Calculations on MnMoWV in P4_2/mmc with r2SCAN yield a density of states within about 0.4 eV of the Fermi level of 0.497 states/eV per atom and an energy relative to the F-43m order of 9.030 meV/atom. With r2SCAN, we obtain for ordered Cs0.4Na0.6Br in C2/m (keeping the Rb2Na3Br5 lattice) (remark: doubtful) a hole mass (harmonic mean over directions) of 1.389 m_e. Calculations on BiBr3 in P21/c (-0.5% uniaxial strain along [010]) with vdW-DF2 (remark: doubtful) yield a hole mass (harmonic mean over directions) of 1.666 m_e. With HSE06, we obtain for SrCd6ZnAg3 in Amm2 (at 4 GPa) a density of states within about 0.4 eV of the Fermi level of 0.346 states/eV per atom. Calculations on NiPrSi in P4/nmm with r2SCAN-L (remark: 4f moments left out) yield a magnetic moment of 0.1 μB per atom. With r2SCAN, we obtain for KLiSO4 in I-4 (keeping the LiAgSO4 lattice) a computed band gap of 6.5 eV. Calculations on ordered Ga0.5Al0.5P0.5As0.5 in Cm (keeping the InAlPAs lattice) with r2SCAN yield a mean distance to the nearest neighbour of 2.489 Å and a mean distance from the Ga site to its 4 nearest neighbours of 2.503 Å. With r2SCAN+rVV10, we obtain for MoHfSnS6 in P3m1 a lattice constant a of 3.524 Å, a lattice constant c of 17.57 Å, a density of 5.146 g/cm³ and a mean distance to the nearest neighbour of 2.507 Å. With rev-vdW-DF2, we obtain for Bi2SrS4 in Cmcm a formation energy of -1.0 eV per atom. Calculations on Zn3CoLa in Pm-3m with PET-OMat-S (machine-learned potential) yield a volume of 20 Å³ per atom. Calculations on ordered WSe1.25Te0.75 in Cm with rev-vdW-DF2 yield a volume of 23 Å³ per atom. With PET-MAD-S 1.6 (machine-learned potential), we obtain for Rb2LiGaF6 in Fm-3m a bulk modulus of 49 GPa. With mBEEF, we obtain for Bi2ZnHf6 in P-62m a formation energy of -0.2 eV per atom. Calculations on ordered Hf0.75Ti0.25RhSi in P-1 with r2SCAN yield a density of 10.00 g/cm³, a mean distance to the nearest neighbour of 2.511 Å, a lattice constant a of 7.509 Å, a lattice constant b of 7.515 Å and a lattice constant c of 8.324 Å. With MACE-MPA-0 (machine-learned potential), we obtain for TiCdCs2O4 in I-4 an elastic constant C44 of 0.99 GPa, a Poisson's ratio (Hill average) of 0.432, a longitudinal speed of sound in a polycrystal of 3.044 km/s, a transverse speed of sound in a polycrystal of 1.056 km/s and an elastic Debye temperature of 128.8 K. With LDA, we obtain for ZnCd2Mg3S6 in P-4m2 a hole mass (harmonic mean over directions) of 0.507 m_e. With HSE06+D3(BJ), we obtain for beta-indium(II) selenide (initial space group P63/mmc) a computed band gap of 1.2 eV. As measured, it has a band gap of 1.28 eV. With TASK, we obtain for CdI2-type hafnium(IV) sulfide a hole mass (harmonic mean over directions) of 0.925 m_e. With HISS+SOC, we obtain for AuNi4Hf in F-43m a computed band gap of 0.0 eV. Calculations on OsTa3 in Pm-3n with PET-OMat-S (machine-learned potential) yield a formation energy of -0.3 eV per atom. With SCAN+rVV10, we obtain for Mn2LuSi2 in I4/mmm a density of states within about 0.2 eV of the Fermi level of 0.527 states/eV per atom, a spin polarisation near the Fermi level of -29.87 % and a largest spin moment on one atom of 2.443 μB. Calculations on PbSi5C3Ge3 in P3m1 with PBEsol yield a volume of 16 Å³ per atom. With rev-vdW-DF2, we obtain for HfNbS3Te in P3m1 (-1.5% uniaxial strain along [1-100]) a density of states within about 0.2 eV of the Fermi level of 0.592 states/eV per atom, an energy relative to the unstrained cell of 1.233 meV/atom and a uniaxial stress, positive in tension of -1.258 GPa. With LDA, we obtain for C11H7N in P2_1 (+2.25% (001) biaxial strain) an electron effective mass of 3.35 electron masses.